Calculated properties

| compound | symmetry | method | volume [Å³ per atom] | experiment |
|---|---|---|---|---|
| trigonal Na2SO3 (sodium sulfite) | P-3, #147 | r2SCAN0 | 12.8 | volume 13.10 Å³/atom (diffraction) |
| monoclinic BaO12Sm2Ti4 | Pm, #6 | HSE06 | 12.1 | - |
| L12 PbPd3 | - | r2SCAN-L | 17.3 | volume 16.16 Å³/atom (diffraction) |
| B20 iron germanide | - | r2SCAN+rVV10 | 12.7 | volume 12.89 Å³/atom (diffraction) |